Measurements on unstrained Sn (I41/amd) find a band gap of 0 eV (a metal, no gap). beta-elemental tin (+2% biaxial strain in the (110) plane) was studied in HSE06 hybrid DFT, where its computed VBM–CBM gap equals 0.00 eV.
hexagonal Hf2ZnN (P63/mmc, hexagonal) was studied in r2SCAN meta-GGA, where its density equals 11.66 g/cm3, its average nearest-neighbour interatomic distance equals 2.399 angstrom, its unit-cell parameter a equals 3.221 angstrom, its length of lattice vector c equals 13.83 angstrom and its average distance from the Hf site to its 3 nearest neighbors equals 2.233 angstrom.
hexagonal Zr4GaN2S (P-6m2, hexagonal) was studied in SevenNet-0 (machine-learned potential), where its C44 equals 60.09 GPa, its Poisson's ratio νH in the Hill approximation equals 0.332, its isotropic aggregate VP equals 5.726 km/s, its aggregate shear-wave velocity VS equals 2.872 km/s and its elastic Debye temperature θD equals 382.2 K.
Within HSE06 hybrid DFT, Nb2Co (I4/mcm) (+3% biaxial strain in the (110) plane, other dimensions held) (remark: without LO-TO splitting) is found to have a highest-frequency Γ mode without LO–TO splitting of 270 1/cm.
Within vdW-DF-cx, rhombohedral TiSn3C4 (R3m, rhombohedral) is found to have a computed VBM–CBM gap of 1.01 eV.
CaAg2S2 (P-3m1) was studied in r2SCAN meta-GGA (remark: without LO-TO splitting), where its highest-frequency Γ mode without LO–TO splitting equals 259 1/cm.
hexagonal ZrWGe (P-62m, hexagonal) (on the lattice of TiWGe) was studied in HSE03, where its density of states N(E) averaged over approximately EF ± 0.2 eV equals 0.734 states/eV per atom.
Within PET-OMat-S (machine-learned potential), monoclinic In3Ga4PAs6 (Cm, monoclinic) is found to have a mean atomic volume of 25.8 Å³/atom.
Within rev-vdW-DF2, hexagonal zirconium disulphide (P63mc, hexagonal) (+1.2% uniaxial strain along [0001]) is found to have an energy relative to the unstrained structure of 0.310 meV/atom and a tension-positive uniaxial stress of 0.369 GPa.
orthorhombic CdHgZn2S4 (Amm2, orthorhombic) was studied in PET-OMat-S (machine-learned potential), where its lowest zone-centre optic mode frequency (negative when imaginary) equals 31.19 1/cm, its orientation-averaged phonon thermal conductivity at room temperature equals 3.682 W/m-K and its κl,avg (300 K, no isotope scattering) equals 3.795 W/m-K.
Within DFT-LDA, rhombohedral VNb5N6 (R32, rhombohedral) (remark: doubtful: it includes the strain energy of another functional's geometry) is found to have a formation enthalpy of -1.54 eV/atom.
CuAu-ordered GaAlN2 (at 12 GPa) was studied in DFT (PBEsol), where its mean atomic volume equals 10.3 Å³/atom.
orthorhombic Ba2Ir2CoRhB4 (C222, orthorhombic) was studied in optB88-vdW, where its density of states N(E) averaged over approximately EF ± 0.4 eV equals 0.329 states/eV per atom.
Within r2SCAN+SOC, Cd4STe3 (Cm) is found to have a mean atomic volume of 32.5 Å³/atom.
CoAs2 (P21/c) (+0.5% uniaxial strain along [010]) was studied in PET-OMat-S (machine-learned potential), where its energy relative to the unstrained structure equals 0.301 meV/atom and its tension-positive uniaxial stress equals 1.292 GPa.
Within DFT (PBEsol), triclinic CaInAlCl5F (P1, triclinic) is found to have a hole eff. mass (directional harmonic avg.) of 0.961 m_e, a modulus of rigidity (Hill average) of 7.42 GPa, a VRH-averaged elastic modulus E of 19.35 GPa, a maximum zone-centre phonon frequency ω_max of the modelled cell of 552.8 1/cm, an E_mix (ref. CaInAlF6 and CaInAlCl6, both P312) of -8.361 meV/atom and a Poisson's ratio νH in the Hill approximation of 0.304.
Experimentally, unstrained ZnSe (zinc blende, F-43m) has a highest zone-centre phonon of 205 cm⁻¹ (powder, 300 K, Raman scattering). Within r2SCAN meta-GGA, rock-salt zinc monoselenide (+1% biaxial strain in the (001) plane) (remark: without LO-TO splitting) is found to have a highest-frequency Γ mode without LO–TO splitting of 81 1/cm.
monoclinic YCuSnSe2S (Cc, monoclinic) (-1.2% biaxial strain in the (100) plane) was studied in r2SCAN meta-GGA, where its lowest zone-centre optic mode frequency (negative when imaginary) equals 48.76 1/cm, its ε∞ (isotropic average) equals 9.012 and its n_avg (long-wavelength limit, mean over directions) equals 3.002.
Within r2SCAN+D3(BJ), K2LiSb (F-43m) is found to have a computed VBM–CBM gap of 1.85 eV.
antiperovskite Sr3SnO (+0.8% uniaxial strain along [001]) was studied in HSE12, where its mean atomic volume equals 27.3 Å³/atom.
cubic tricopper germanide (Pm-3m, cubic) was studied in WC, where its density of states N(E) averaged over approximately EF ± 0.2 eV equals 0.314 states/eV per atom and its mean magnitude of the group velocity on the Fermi surface equals 9.942 10⁵ m/s.
Within DFT (PBEsol), tetragonal SrNiGaGe2 (I4mm, tetragonal) is found to have a computed VBM–CBM gap of 0.00 eV.
orthorhombic HfMoPt4 (Pmmm, orthorhombic) was studied in DFT (PBEsol), where its mean atomic volume equals 15.6 Å³/atom.
monoclinic Cu2ZrSe3 (C2/m, monoclinic) was studied in DFT (PBEsol), where its K0 equals 54 GPa.